Computed values

Q: What does PBE give for ordered Mg0.5Zn0.5O (P-4m2) ((110) biaxial strain, ε∥ = -2.4%, ε⊥ = 0)?
A: The mean electron mass is 0.28 m_e.

Q: What does PET-MAD-S 1.6 (machine-learned potential) give for ordered Ge0.25Si0.75 (Pmc2_1) (remark: without LO-TO splitting)?
A: The top optical phonon is 488 cm-1.
Experimentally, Ge0.25Si0.75 (diamond-type random alloy, Fd-3m) has a highest zone-centre phonon of 502 cm⁻¹ (film, 300 K, Raman scattering).

Q: What does PBEsol give for Sn3CuAu2 (P-3m1) (uniaxial [1-100] strain of -1%)?
A: The density of states within about 0.4 eV of the Fermi level is 0.343 states/eV per atom, the energy relative to the unstrained cell is 0.549 meV/atom and the uniaxial stress, positive in tension is -0.730 GPa.

Task: estimate the r2SCAN result for CsCl-type ruthenium monoaluminide ((001)-plane biaxial strain: +1.5%).
Answer: volume 13.5 Å³/atom
When unstrained RuAl (Pm-3m) is measured, the volume is 13.39 Å³/atom (diffraction).

Q: What does RPBE give for NbHf3N4 (R-3m) (remark: doubtful: it includes the strain energy of another functional's geometry)?
A: The energy of formation is -1.36 eV/atom.

Q: What does LDA give for BiAgF4 (R-3m)?
A: The bulk modulus is 84 GPa.

Task: estimate the PBE result for SnSi4Ge5 (Cm) (+1.5% uniaxial strain along [001]).
Answer: computed band gap 0.21 eV

Q: What does GFN1-xTB (tight binding) give for Ge3C (P-4m2)?
A: The elastic constant C44 is 50.11 GPa, the Poisson's ratio (Hill average) is 0.290, the Vickers hardness (empirical estimate) is 7.060 GPa, the longitudinal speed of sound in a polycrystal is 5.500 km/s, the transverse speed of sound in a polycrystal is 2.992 km/s and the elastic Debye temperature is 377.3 K.

Q: What does PBEsol give for NbTa2P3 (P-62m) (at p = 4 GPa)?
A: The lattice constant a is 6.087 Å, the lattice constant c is 3.205 Å, the density is 8.844 g/cm³, the mean distance to the nearest neighbour is 2.400 Å and the mean distance from the P site to its 5 nearest neighbours is 2.452 Å.

Task: estimate the PET-OMat-S (machine-learned potential) result for TiO2(B) (C2/m) (+1.6% biaxial strain in the (001) plane).
Answer: volume 12.5 Å³/atom
In the lab, unstrained TiO2 (P42/mnm) shows a volume of 10.41 Å³/atom (diffraction).

Task: estimate the PBEsol result for GeC2O6 (C2).
Answer: mean electron mass 0.77 m_e

Task: estimate the LDA result for AgIn (P-6m2) (-2% uniaxial strain along [11-20]).
Answer: density of states within about 0.2 eV of the Fermi level 0.267 states/eV per atom, mean Fermi velocity 11.76 10⁵ m/s, energy relative to the unstrained cell 0.770 meV/atom and uniaxial stress, positive in tension -0.108 GPa

Task: estimate the LDA result for CsTlF3 (Fm-3m) (+2% biaxial strain in the (001) plane).
Answer: computed smallest direct gap 2.317 eV

Task: estimate the r2SCAN result for Ga2Al2SbPAs2 (Aem2) (-4.5% biaxial strain in the (010) plane).
Answer: computed band gap 0.32 eV

Task: estimate the HSE06@PBE result for Ag3AsS3 (C2/c) (-1% uniaxial strain along [001]).
Answer: computed smallest direct gap 2.753 eV
As measured, unstrained Ag3AsS3 (R3c) has a smallest direct gap of 2.17 eV (optical absorption).

Q: What does PBEsol give for ferroelectric lithium metatantalate (R3c)?
A: The energy of formation is -2.79 eV/atom.
In the lab, it shows a formation enthalpy of -1419.2 kJ/mol (hexagonal, 298 K).

Q: What does LDA give for RbInS2 (I-42d)?
A: The mean electron mass is 0.29 m_e.

Q: What does PBE give for Ge2SSe (R-3m)?
A: The volume is 21.3 Å³/atom.

Task: estimate the PBE+D3(BJ) result for ordered AlSe0.5S0.5 (P-6m2) ((0001)-plane biaxial strain: +1.5%).
Answer: hole mass (harmonic mean over directions) 0.501 m_e, energy relative to the unstrained cell 3.802 meV/atom and mean in-plane stress, positive in tension 1.774 GPa

Q: What does vdW-DF give for TiAl2SrO6 (R32) (at p = 1.5 GPa)?
A: The mean electron mass is 1.35 m_e.

Task: estimate the PET-OMat-S (machine-learned potential) result for lanthanum oxytelluride (La2O2Te) (I4/mmm) ((001)-plane biaxial strain: +1%).
Answer: volume 23.0 Å³/atom
In experiments on unstrained La2O2Te (I4/mmm), the volume is 22.13 Å³/atom (diffraction).

Q: What does PET-MAD-S 1.6+D3(BJ) (machine-learned potential) give for HfGeSi4N8 (F-43m)?
A: The longitudinal speed of sound in a polycrystal is 8.598 km/s, the transverse speed of sound in a polycrystal is 4.850 km/s and the elastic Debye temperature is 765.9 K.

Task: estimate the WC result for ScLaMgO4 (I4mm).
Answer: computed smallest direct gap 2.882 eV

Q: What does PBEsol give for wurtzite manganese mononitride?
A: The net moment is 0.65 μB/atom.

Task: estimate the PBEsol result for LaBiFe2O6 (R32) (-1.6% biaxial strain in the (0001) plane).
Answer: volume 11.0 Å³/atom

Task: estimate the PBE result for Al2CuCo (Fm-3m).
Answer: lowest optical phonon at the zone centre (negative if imaginary) 151.4 cm⁻¹

Task: estimate the GFN1-xTB (tight binding) result for MoW2SnS8 (P3m1) (remark: doubtful: it relaxed to a cell whose proportions differ from the given one's by over 8%; without LO-TO splitting).
Answer: top optical phonon 437 cm-1

Task: estimate the PBEsol result for ZnGeCSe (I2_12_12_1).
Answer: lattice constant a 4.919 Å, lattice constant b 5.102 Å, lattice constant c 10.60 Å, density 5.717 g/cm³, mean distance to the nearest neighbour 2.101 Å and shortest distance from Ge to its first shell of neighbours 1.961 Å

Q: What does PBE give for BC2N (P2221) (at 4 GPa)?
A: The static permittivity is 6.7.

Task: estimate the Stillinger-Weber (force field) result for Cd3S2Se (P3m1) (-1% biaxial strain in the (0001) plane).
Answer: volume 25.4 Å³/atom

Task: estimate the HSE06 result for ordered Sn0.3Si0.7 (R3m).
Answer: computed band gap 0.67 eV

Task: estimate the PET-OMat-S (machine-learned potential) result for ordered Ga0.2Sc0.8N (I4/m).
Answer: lowest optical phonon at the zone centre (negative if imaginary) 61.28 cm⁻¹